Simulation summary

- CoNi2Ru (space group P3m1): MACE-MPA-0 (machine-learned potential) (remark: without LO-TO splitting) highest optical phonon frequency at Γ 253 cm⁻¹
- Zr$_5$SiN$_8$ (space group R$\bar{3}$m): MACE-MPA-0+D3(BJ) (machine-learned potential) (remark: without LO-TO splitting) highest optical phonon frequency at Γ 671 cm⁻¹
- AuInS3 (space group C2/c): PET-MAD-S 1.6 (machine-learned potential) (remark: without LO-TO splitting) highest optical phonon frequency at Γ 334 cm⁻¹
- Sn3Si5 (space group P-43m): GFN1-xTB (tight binding) (remark: without LO-TO splitting) highest optical phonon frequency at Γ 437 cm⁻¹
- KNbO3 (space group Pm-3m), -1.2% uniaxial strain along [111]: PET-MAD-S 1.6 (machine-learned potential) (remark: without LO-TO splitting) highest optical phonon frequency at Γ 456 cm⁻¹; vs experiment: unstrained KNbO3 (cubic, Pm-3m): highest zone-centre phonon = 815 cm⁻¹ (1180 K, LO3 mode, IR reflectance)
- Zn2AsBr (space group R3m), strained +2.25% in shear between [0001] and [1-100]: DFT (LDA) (remark: without LO-TO splitting) highest optical phonon frequency at Γ 269 cm⁻¹
- TlAlPAs (space group P3m1): PBE+D3(BJ) (remark: without LO-TO splitting) highest optical phonon frequency at Γ 375 cm⁻¹
- Zn$_2$SSe (space group P$\bar{4}$m2), -1.5% axial strain in the [100] direction: DFT (PBEsol) (remark: without LO-TO splitting) highest optical phonon frequency at Γ 290 cm⁻¹
- NaCl-type SnSb, under biaxial strain of +2.4% in the (001) plane, other dimensions fixed: PBE+D3(BJ) (remark: without LO-TO splitting) highest optical phonon frequency at Γ 95 cm⁻¹
- W2C (space group Pbcn), +0.8% uniaxial strain along [001]: DFT (PBEsol) (remark: without LO-TO splitting) highest optical phonon frequency at Γ 743 cm⁻¹
- SiGe (space group Pmma): DFT (PBE) (remark: without LO-TO splitting) highest optical phonon frequency at Γ 467 cm⁻¹; vs experiment: Si0.5Ge0.5 (diamond-type random alloy, Fd-3m): highest zone-centre phonon = 490 cm⁻¹ (film, 300 K, Raman scattering)
- Lu$_4$RuAuAg$_2$ (space group R$\bar{3}$m): PET-OMAD-S (machine-learned potential) (remark: without LO-TO splitting) highest optical phonon frequency at Γ 128 cm⁻¹
- MnFePtNi (space group P4mm): MACE-MPA-0 (machine-learned potential) (remark: not the ground state; without LO-TO splitting) highest optical phonon frequency at Γ 243 cm⁻¹
- CuAu-ordered CuInS2 (space group P-4m2), -2% uniaxial strain along [100]: DFT (PBE) (remark: without LO-TO splitting) highest optical phonon frequency at Γ 293 cm⁻¹; vs experiment: unstrained CuInS2 (I-42d): highest zone-centre phonon = 328 cm⁻¹ (infrared spectroscopy)
- 1T-PtSe$_2$ (space group P$\bar{3}$m1), (0001) plane strained biaxially by -2%: PBE+D3(BJ) (remark: without LO-TO splitting) highest optical phonon frequency at Γ 220 cm⁻¹
- Hf$_3$Si$_3$N$_8$ (space group R$\bar{3}$m): PET-OMat-S+D3(BJ) (machine-learned potential) (remark: without LO-TO splitting) highest optical phonon frequency at Γ 898 cm⁻¹
- Li$_3$Zn (space group Fm$\bar{3}$m): PW91 (remark: without LO-TO splitting) highest optical phonon frequency at Γ 364 cm⁻¹
- KInS$_2$ (space group R$\bar{3}$m): DFT (PBEsol) (remark: without LO-TO splitting) highest optical phonon frequency at Γ 281 cm⁻¹
- SrTiO$_3$ (space group Amm2), +0.8% axial strain in the [100] direction: DFT (r2SCAN) (remark: without LO-TO splitting) highest optical phonon frequency at Γ 544 cm⁻¹; vs experiment: unstrained SrTiO3 (cubic perovskite, Pm-3m): highest zone-centre phonon = 546.1 cm⁻¹ (single crystal, 300 K, FTIR reflectivity)
- Li$_2$NbTaO$_6$ (space group R$\bar{3}$): DFT (PBE) (remark: without LO-TO splitting) highest optical phonon frequency at Γ 868 cm⁻¹
- Ba$_2$SbTaO$_6$ (space group P4/mmm): MACE-MPA-0 (machine-learned potential) (remark: without LO-TO splitting) highest optical phonon frequency at Γ 654 cm⁻¹
- SrPd$_2$As$_2$ (space group P4/mmm): DFT (PBE) (remark: without LO-TO splitting) highest optical phonon frequency at Γ 201 cm⁻¹
- CdPb3TeSe3 (space group Cm), on the lattice of Pb3GeTeSe3: DFT (PBE) (remark: without LO-TO splitting) highest optical phonon frequency at Γ 147 cm⁻¹
- rock-salt CsH (space group Fm-3m): DFT (LDA) (remark: without LO-TO splitting) highest optical phonon frequency at Γ 451 cm⁻¹
- CsCl-type LaAg: PBE+D3 (remark: without LO-TO splitting) highest optical phonon frequency at Γ 93 cm⁻¹
- Al$_5$As$_3$Sb$_2$ (space group C2): PET-OMAD-S+D3(BJ) (machine-learned potential) (remark: without LO-TO splitting) highest optical phonon frequency at Γ 353 cm⁻¹
- CdHg$_3$S$_3$Te (space group P3m1): PET-OMAD-S (machine-learned potential) (remark: without LO-TO splitting) highest optical phonon frequency at Γ 281 cm⁻¹
- InGaP$_2$ (space group P$\bar{4}$m2), using the InGaAs$_2$ cell parameters: DFT (PBE) (remark: without LO-TO splitting) highest optical phonon frequency at Γ 278 cm⁻¹; vs experiment: unstrained InGaP2 (alloy, F-43m): highest zone-centre phonon = 372 cm⁻¹ (infrared transmission)
- Fe$_3$Co$_2$Ni (space group P4/mmm): PET-OMat-S (machine-learned potential) (remark: without LO-TO splitting) highest optical phonon frequency at Γ 247 cm⁻¹
- Al$_3$AsSb$_2$ (space group I$\bar{4}$m2): PBEsol+D3(BJ) (remark: without LO-TO splitting) highest optical phonon frequency at Γ 364 cm⁻¹
- NaNO2 (space group Imm2), +0.8% uniaxial strain along [001]: MACE-MPA-0+D3(BJ) (machine-learned potential) (remark: without LO-TO splitting) highest optical phonon frequency at Γ 1324 cm⁻¹; vs experiment: unstrained NaNO2 (Imm2): highest zone-centre phonon = 1327 cm⁻¹ (powder, Raman)
- InGaSb$_2$ (space group P3m1): DFT (PBEsol) (remark: without LO-TO splitting) highest optical phonon frequency at Γ 209 cm⁻¹